Crystal & Theory & G (polycrystalline average) [GPa] & Young's modulus of a randomly oriented polycrystal [GPa] & Orientation-averaged Poisson's ratio & Elastic stiffness constant C$_{11}$ [GPa] & Elastic stiffness constant C$_{12}$ [GPa] & Elastic stiffness constant C$_{13}$ [GPa] & experiment \\
\hline
hexagonal close-packed magnesium metal & optB86b-vdW & 17.9 & 46.1 & 0.286 & 61.2 & 27.7 & 20.7 & shear modulus = 17 GPa (hcp), Young's modulus = 44.8 GPa (298 K), Poisson's ratio = 0.291 (293 K, isotropic aggregate), C11 = 59.43 GPa (single crystal, 298 K, adiabatic, ultrasonic pulse), C12 = 25.9 GPa (single crystal, 300 K), C13 = 20.8 GPa (single crystal, 298 K, adiabatic) \\